First-principles data

[PBEsol] triclinic CuGeF₆ (P1̄), -1.5% biaxial strain parallel to (001), zero out-of-plane strain (remark: without LO-TO splitting): highest-frequency Γ mode without LO–TO splitting = 639 cm^-1
[PBEsol] trigonal ZrNbMo₄ (P3̄m1): elastic stiffness coefficient c33 = 263.8 GPa, elastic stiffness coefficient c44 = 99.09 GPa, ν (Hill average) = 0.345, polycrystalline longitudinal elastic wave velocity vl = 5.792 km/s, shear sound speed (polycrystalline) = 2.814 km/s, θD from elastic constants = 370.6 K
[HSEsol+SOC] rhombohedral RbCd₄P₂Sb (R3̄m), lattice fixed to that of RbCd₄P₂As: calculated minimum direct band gap = 0.172 eV
[r2SCAN] tetragonal LaGeS (P4/nmm): bulk resistivity × MFP, c direction = 196.3 10⁻¹⁶ Ω m²
[AM05] hexagonal Ba₂Ag₂SnAs (P6̄m2): N(E) within ~0.2 eV of EF = 0.574 states/eV per atom
[HSE06] NbVF6 (I4/mmm): V/N = 17 Å³/atom
[OFR2] tetragonal ScPd₄AlGa₂ (P4/mmm): ΔHf = -0.8 eV per atom
[r2SCAN] L12 TiPt₃ (Pm3̄m): V/N = 15 Å³/atom [experimental value: volume 14.80 Å³/atom (diffraction)]
[rev-vdW-DF2] 3R-tungsten disulfide (remark: without LO-TO splitting): highest-frequency Γ mode without LO–TO splitting = 424 cm^-1 [experimental value: WS2 (P63/mmc): highest zone-centre phonon 438.3 cm⁻¹ (powder, 300 K, infrared reflectance)]
[PBEsol] tetragonal CsScO₂ (P4/nmm): V/N = 19 Å³/atom
[TASK] monoclinic GeBiF₅ (C2/c), lattice fixed to that of SnBiF₅: calculated Eg = 4.4 eV
[SevenNet-l3i5 (machine-learned potential)] tetragonal La₃YSc₄Sb₄ (I4mm): ΔHf = -0.9 eV per atom